{"formula": "BeOs₂Cr", "sg": "Fm-3m, cubic", "xc": "DFT-r2SCAN", "compression modulus [GPa]": 305}
{"formula": "ramsdellite titania", "sg": "Pnma, orthorhombic", "xc": "r2SCAN+rVV10", "compression modulus [GPa]": 91, "measured": "bulk modulus = 309 GPa (quasi-hydrostatic compression in a laser-heated diamond anvil cell)"}